First-principles data

DFT-r2SCAN gives CsMgF3 (space group Pm-3m) a computed direct band gap of 8.033 eV.

Experimentally, BaSrTi2O6 (alloy, Pm-3m) has a smallest direct gap of 3.96 eV (film, optical transmittance). r²SCANh gives BaSrTi2O6 (space group R3m) (+2% biaxial strain in the (0001) plane) a computed direct band gap of 3.492 eV.